URhSi (Pnma): theory against experiment

### Net moment
| source | value | notes |
|---|---|---|
| lab | 0.1903 μB | saturation moment per atom, single crystal, 2 K, SQUID magnetometry |
| lab | 0.1667 μB | saturation moment per atom, single crystal, 1.5 K, magnetization |
| r2SCAN | 0 μB/atom | calculated |

### Band gap
| source | value | notes |
|---|---|---|
| lab | 0 eV | a metal, no gap |
| r2SCAN | 0.00 eV | calculated |